| compound | space group | case | method | remark | result | experimental value |
|---|---|---|---|---|---|---|
| CsInZnF$_6$ | P312, No. 149 | - | r2SCAN | - | mean electron mass 0.61 m_e | - |
| Ag$_4$Mg$_5$Tl | P4/mmm, No. 123 | (001) in-plane biaxial strain of +4.5% | LDA | - | calculated band gap 0.00 eV | - |
| NbMo$_2$O$_6$ | P4$_2$/mnm, No. 136 | (100) in-plane biaxial strain of -1.5% | r2SCAN | - | volume 11.3 Å³/atom | - |
| Mn$_6$GaGe | P4/mmm, No. 123 | (100) plane strained biaxially by +2%, remaining dimensions unchanged | HSE06 | - | density of states within about 0.2 eV of the Fermi level 0.346 states/eV per atom; spin polarisation near the Fermi level 14.94 %; largest spin moment on one atom 4.574 μB; energy relative to the unstrained cell 6.547 meV/atom; mean in-plane stress, positive in tension 3.003 GPa | - |
| Fe2PtAu3Ir2 | Pmmm | - | PBEsol | - | net moment 1.05 μB/atom | - |
| Mg3Pt4Al | I4/mmm | - | PET-MAD-S 1.6 (machine-learned potential) | - | volume 15.2 Å³/atom | - |
| Ba2HgAs2 | Cmc21 | -0.8% biaxial strain in the (001) plane | M08-SO | - | calculated band gap 1.76 eV | - |
| Mo3WS8 | Imm2 | - | HSE06+D3(BJ) | doubtful: it includes the strain energy of another functional's geometry | energy of formation -1.05 eV/atom | - |
| magnesium germanium phosphide | I-42d, No. 122 | (001) plane strained biaxially by +3%, remaining dimensions unchanged | PBEsol+D3 | - | mean electron mass 0.37 m_e | - |
| zirconium titanate | P-42$_1$m, No. 113 | +2% uniaxial strain parallel to [001] | HSE06 | - | calculated smallest direct gap 3.982 eV; hole mass (harmonic mean over directions) 1.978 m_e | unstrained ZrTiO4 (alloy, Pbcn): band gap = 3.65 eV (diffuse reflectance at room temperature) |
| Co$_2$CuAl | P4/mmm, No. 123 | - | EAM (force field) | - | volume 12.6 Å³/atom | - |
| Nb$_7$Ni | R-3m, No. 166 | -0.5% uniaxial strain parallel to [11-20] | HSE06 | - | calculated band gap 0.00 eV | - |
| La$_2$YO$_2$ | I4/mmm, No. 139 | - | HSEsol+SOC | doubtful: the k-mesh, or the interpolation on it, may be too coarse | density of states within about 0.2 eV of the Fermi level 0.592 states/eV per atom | - |
| nitrogen | Immm, No. 71 | at 4.5 GPa | LDA | - | calculated band gap 5.48 eV | N2 (Pa-3): optical gap = 8.5 eV (film, 6 K, VUV absorption) |
| barium borophosphate | P3$_2$21, No. 154 | - | LC-ωPBE | - | onset of strong absorption (10 per μm) 14.38 eV; reflectance at 589 nm 3.855 %; refractive index at 589 nm 1.489; extinction coefficient at 589 nm 0.000; refractive index at 193 nm 1.528; extinction coefficient at 193 nm 0.000 | - |
| C$_{14}$H$_8$S$_6$ | P2$_1$/c, No. 14 | at 2 GPa | HSE06+D3(BJ) | - | lowest optical phonon at the zone centre (negative if imaginary) 18.73 cm⁻¹ | - |